Calculated properties

HSE06 run on silver metaniobate (AgNbO3) (P4mm, tetragonal) finished: calculated minimum direct band gap = 3.14 eV; vs measured: AgNbO3 (Pbcm): optical gap = 2.8 eV (roughly, at an unstated temperature, by optical absorption, on a polycrystal)
r2SCAN run on MoSiP (C2/m, monoclinic) finished: density = 5.71 g/cm^3, decomposition energy ΔEd (compound minus competing phases) = 148 meV/atom, cohesive energy = 4.92 eV atom⁻¹, total DOS at the Fermi energy = 0.12 per eV per atom
r²SCAN, of the electrons alone, at long wavelengths run on celestine (strontium sulphate) (Pnma, orthorhombic) finished: index of refraction = 1.637, linear birefringence = 0.011; vs measured: refractive index = 1.6237 (celestite, at 589 nm, anisotropic crystal), size of the birefringence = 0.009 (celestite, single crystal, at 589 nm)
PBE run on CuZnAl (P-62m, hexagonal) finished: density = 6.06 g/cm^3, decomposition energy ΔEd (compound minus competing phases) = 76 meV/atom, cohesive energy = 2.76 eV atom⁻¹, total DOS at the Fermi energy = 0.28 per eV per atom
r2SCAN run on PbTaS2 (P-6m2, hexagonal), wavelength: 633, thickness: 10 finished: C* = 2, fraction of incident solar radiation absorbed by a flat surface = 54 %, luminous transmittance T_lum at a film thickness of 10 nm = 37 %, width of the hyperbolic energy window = 0.11 eV
HSE06 run on WSBr4 (I4) finished: calculated minimum direct band gap = 2.29 eV
HSE06 run on PON (Pna21) finished: calculated band-gap energy = 6.92 eV
the Bethe-Salpeter equation (on r²SCAN's bands) run on InAlSiO4 (P63), gap: G0W0 finished: Bethe-Salpeter binding energy Eb of the first singlet exciton = 0.668 eV, energy of the first bright exciton relative to the lowest singlet exciton = 0.000 meV, energy of the first non-dark singlet exciton relative to the lowest singlet = 0.000 meV, total oscillator strength of the lowest bright exciton = 5.84 per nm³, oscillator strength f of the lowest-energy bright exciton, maximized over light polarization = 8.8 per nm³, E(S1) − E(T1) = 984.5 meV